With DFT (PBEsol), we obtain for AlNi2In (No. 194) an enthalpy of formation of -0.37 eV/atom.
Calculations on Li2CdBr4 (No. 111) with DFT (PBEsol) yield an elastic tensor component C13 of 12.60 GPa, an elastic tensor component C33 of 18.48 GPa, an elastic tensor component C44 of 9.58 GPa, a ν_VRH of 0.322, a polycrystalline P-wave velocity of 2.354 km/s and a shear sound speed (polycrystalline) of 1.206 km/s.
With hybrid DFT (HSE06), we obtain for ZnIn2SiN4 (No. 121) (remark: without LO-TO splitting) an ω_max(Γ) of 794 1/cm.
With DFT (PBEsol), we obtain for MgLi2SnSe3Te (No. 8) an elastic Debye temperature θD of 190.7 K.
With hybrid DFT (HSE06), we obtain for Al4NP2Sb (No. 115) an atomic volume of 19.0 Å³/atom.
Calculations on 2H delafossite YCuO2 with DFT (r2SCAN) yield a lattice parameter along the a axis of 3.533 angstrom, a c of 11.33 angstrom, a ρ_calc of 5.002 g cm⁻³ and an avg. NN distance rNN of 1.927 angstrom. In experiments on YCuO2 (P63/mmc), a = 3.522, c = 11.42 Å (powder).
Calculations on Li4HfPtO6 (C2) with SevenNet-l3i5 (machine-learned potential) yield a compression modulus of 86 GPa.
With MACE-MPA-0 (machine-learned potential), we obtain for CrRh4 (No. 139) a compression modulus of 250 GPa.
Calculations on Sc2AlGaN4 (No. 12) with PET-OMat-S (machine-learned potential) yield a Voigt–Reuss–Hill shear modulus of 113.5 GPa, an isotropic Young's modulus in the Voigt–Reuss–Hill (VRH) scheme of 287.1 GPa, a ν_VRH of 0.264, a polycrystalline P-wave velocity of 8.519 km/s, a shear sound speed (polycrystalline) of 4.823 km/s and an elastic Debye temperature θD of 733.5 K.
Calculations on stannite Cu2ZnGeS4 (+0.8% uniaxial strain along [001]) with WC yield a calculated E_gap of 0.42 eV. Experiment gives unstrained Cu2ZnGeS4 (stannite, I-42m) a band gap of 2.25 eV (300 K, direct).
With hybrid DFT (HSE06), we obtain for La2Ni2Al (Immm) an atomic volume of 20.9 Å³/atom.
With PET-OMAD-S (machine-learned potential), we obtain for Ca4Cd (No. 87) an elastic tensor component C11 of -19.50 GPa, an elastic tensor component C12 of 47.13 GPa, an elastic tensor component C13 of 12.93 GPa, an elastic tensor component C33 of 40.17 GPa and an elastic tensor component C44 of 14.41 GPa.
Calculations on Ni3PdAg (No. 15) with SevenNet-l3i5 (machine-learned potential) yield an enthalpy of formation of 0.15 eV/atom.
Calculations on Zn4OTe3 (No. 215) with DFT (r2SCAN) yield an atomic volume of 23.4 Å³/atom.
With DFT (r2SCAN), we obtain for ZrTi3Au4Al4 (No. 12) a ρ_calc of 9.331 g cm⁻³, an avg. NN distance rNN of 2.667 angstrom, a lattice parameter along the a axis of 14.09 angstrom, a unit-cell parameter b of 4.427 angstrom, a c of 7.698 angstrom and an angle β between the conventional lattice vectors a and c of 123.1 °.
Calculations on Zn5Se2S2Te (No. 44) with DFT (r2SCAN) yield a compression modulus of 66 GPa.